Calculations on NaBiNiWO6 (space group Pc) with r2SCANh yield a maximum local magnetic moment of 1.70 μB, a J_s of 0.00 T and a FM stabilisation energy against the most favourable competing order of -9 meV per magnetic atom.
Calculations on Zr12Sn2RuTaO32 (space group I-42m) with r2SCAN yield a maximum local magnetic moment of 3.01 μB, a J_s of 0.00 T and a FM stabilisation energy against the most favourable competing order of -2 meV per magnetic atom.
Calculations on Zn11Fe6Ti6O32 (space group R32) with r2SCAN+U yield a maximum local magnetic moment of 4.01 μB, a J_s of 0.00 T and a FM stabilisation energy against the most favourable competing order of -3 meV per magnetic atom.
Calculations on TiMnIr2 (space group Fm-3m) with r2SCAN yield a maximum local magnetic moment of 3.94 μB, a J_s of 0.99 T, an absolute DOS spin polarization at E_F of 19 % and a FM stabilisation energy against the most favourable competing order of 63 meV per magnetic atom.
With HSE06+D3, we obtain for MnSnSb2 (space group I-42d) a maximum local magnetic moment of 4.40 μB, a J_s of 0.00 T and a FM stabilisation energy against the most favourable competing order of -44 meV per magnetic atom.
Calculations on TaV2O6 (space group P4_2/mnm) with r2SCAN+U yield a maximum local magnetic moment of 1.46 μB, a J_s of 0.37 T and a FM stabilisation energy against the most favourable competing order of 5 meV per magnetic atom.
With r2SCAN, we obtain for Ta3NbMn4Co8Sb8 (space group C2) a maximum local magnetic moment of 3.98 μB and a FM stabilisation energy against the most favourable competing order of 28 meV per magnetic atom.
With r2SCANh, we obtain for Y4Ta11ReO36 (space group P1) (remark: the magnetic order is undecided) a maximum local magnetic moment of 0.77 μB and a J_s of 0.04 T.
Calculations on Fe3Sn4 (space group C2/m) with r2SCAN yield a maximum local magnetic moment of 2.66 μB, a J_s of 0.00 T, an absolute DOS spin polarization at E_F of 0.00 % and a FM stabilisation energy against the most favourable competing order of -19 meV per magnetic atom.
Calculations on Pd15Se2 (space group Cmmm) with r2SCAN (remark: the magnetic order is undecided) yield a maximum local magnetic moment of 0.42 μB, a J_s of 0.06 T, an absolute DOS spin polarization at E_F of 29 % and a FM stabilisation energy against the most favourable competing order of 0.0 meV per magnetic atom.
Calculations on Ni2PtIrO8 (space group Cmmm) with r2SCAN+U (remark: the magnetic order is undecided) yield a maximum local magnetic moment of 1.59 μB, a J_s of 0.37 T, an absolute DOS spin polarization at E_F of 31 % and a FM stabilisation energy against the most favourable competing order of 0.0 meV per magnetic atom.
Calculations on CaIrO3 (space group Pbam) with r2SCAN (remark: the magnetic order is undecided) yield a maximum local magnetic moment of 0.16 μB, a J_s of 0.01 T, an absolute DOS spin polarization at E_F of 1 % and a FM stabilisation energy against the most favourable competing order of 0.0 meV per magnetic atom. Experimentally, CaIrO3 (Cmcm) has a saturation moment per atom of 0.008 μB (polycrystal, 5 K, SQUID magnetometry).
With r2SCAN, we obtain for AgPt3F16 (space group P-1) (remark: the magnetic order is undecided) a maximum local magnetic moment of 0.48 μB, a J_s of 0.13 T, an absolute DOS spin polarization at E_F of 100 % and a FM stabilisation energy against the most favourable competing order of 2 meV per magnetic atom.
With r2SCAN+rVV10, we obtain for HfNb12Se25 (space group Pm) (remark: the magnetic order is undecided) a maximum local magnetic moment of 0.57 μB, a J_s of 0.08 T, an absolute DOS spin polarization at E_F of 34 % and a FM stabilisation energy against the most favourable competing order of 1 meV per magnetic atom.
Calculations on MgTi2N3 (space group P6_3/mcm) with r2SCAN yield a maximum local magnetic moment of 0.30 μB, a J_s of 0.00 T, an absolute DOS spin polarization at E_F of 0.00 % and a FM stabilisation energy against the most favourable competing order of -19 meV per magnetic atom.
With r2SCAN, we obtain for Ca3NTe (space group Pm-3m) (remark: the magnetic order is undecided) a maximum local magnetic moment of 0.02 μB, a J_s of 0.02 T and an absolute DOS spin polarization at E_F of 1 %.
With r2SCAN, we obtain for Ca2GdTaO6 (space group P21/c) (remark: the magnetic order is undecided) a maximum local magnetic moment of 6.84 μB, a J_s of 0.61 T and a FM stabilisation energy against the most favourable competing order of 0.0 meV per magnetic atom.
With r2SCAN, we obtain for rhombohedral AlV4S8 (remark: the magnetic order is undecided) a maximum local magnetic moment of 1.68 μB, a J_s of 0.05 T and a FM stabilisation energy against the most favourable competing order of -2 meV per magnetic atom.
Calculations on Gd16ScAl15O47 (space group P1) with r2SCAN yield a maximum local magnetic moment of 6.89 μB, a J_s of 0.00 T and a FM stabilisation energy against the most favourable competing order of -3 meV per magnetic atom.
Calculations on NaSc6N2 (space group P-3m1) with r2SCAN (remark: the magnetic order is undecided) yield a maximum local magnetic moment of 0.42 μB, a J_s of 0.00 T, an absolute DOS spin polarization at E_F of 0.00 % and a FM stabilisation energy against the most favourable competing order of -1 meV per magnetic atom.
With r2SCAN, we obtain for Gd8AgGa7O24 (space group P-1) (remark: the magnetic order is undecided) a maximum local magnetic moment of 6.87 μB, a J_s of 0.00 T and a FM stabilisation energy against the most favourable competing order of -2 meV per magnetic atom.
With r2SCAN+rVV10, we obtain for V2Ga5 (space group P4/mbm) a maximum local magnetic moment of 1.70 μB, a J_s of 0.00 T, an absolute DOS spin polarization at E_F of 0.00 % and a FM stabilisation energy against the most favourable competing order of -113 meV per magnetic atom.
With r2SCAN+rVV10, we obtain for Cs2F (space group P6_3/mmc) (remark: the magnetic order is undecided) a maximum local magnetic moment of 0.01 μB, a J_s of 0.01 T and an absolute DOS spin polarization at E_F of 4 %.
With r2SCAN+U+rVV10, we obtain for CoCr3Cl12 (space group R-3) (remark: the magnetic order is undecided) a maximum local magnetic moment of 2.73 μB, a J_s of 0.30 T and a FM stabilisation energy against the most favourable competing order of 0.0 meV per magnetic atom.